We ran r²SCAN on TiTa2Nb2Ru5 (P4/mmm) (at 5 GPa) and found that its density of states within about 0.2 eV of the Fermi level is 0.819 states/eV per atom.
When CdV₂O₆ (#12) is calculated with SCAN (remark: doubtful), the hole mass (harmonic mean over directions) is 3.760 m_e.
We ran PBEsol on MgGeSi2N4 (I-4) (remark: doubtful) and found that its density of states within about 0.2 eV of the Fermi level is 0.049 states/eV per atom.
We ran LDA on anti-Ruddlesden-Popper Sr₄P₂O ((001) in-plane biaxial strain of +4.5%) and found that its electron effective mass is 0.31 m_e.
We ran MACE-MPA-0 (machine-learned potential) on Ga₃BAs₄ (#215) and found that its volume is 21.1 Å³/atom.
We ran PBE on CdMgSSe (P3m1) (+1.5% biaxial strain in the (0001) plane, other dimensions held) and found that its static dielectric constant is 9.0.
When WCo₂Al (#225) (ferromagnetic (111) planes stacked antiferromagnetically) is calculated with SCAN, the density of states within about 0.4 eV of the Fermi level is 0.724 states/eV per atom and the largest spin moment on one atom is 1.369 μB.
We ran r²SCAN on RbCr₃NbO₉ (#31) and found that its largest spin moment on one atom is 2.370 μB.
In experiments on PbTe (Fm-3m), the band gap is 0.19 eV (rock salt, 4 K, earlier experiment). We ran RPBE on rock-salt PbTe (Fm-3m) and found that its calculated band gap is 0.94 eV.
We ran PBE on ScAlO₃ (#8) and found that its calculated band gap is 3.89 eV.
We ran MACE-MPA-0 (machine-learned potential) on Rh3Cu3Al2 (R-3m) and found that its elastic constant C11 is 242.0 GPa, its elastic constant C12 is 159.2 GPa, its elastic constant C13 is 98.46 GPa, its elastic constant C33 is 245.0 GPa and its elastic constant C44 is 17.22 GPa.
When CuZn₄As₃ (#187) is calculated with PBEsol, the formation energy is 0.12 eV/atom.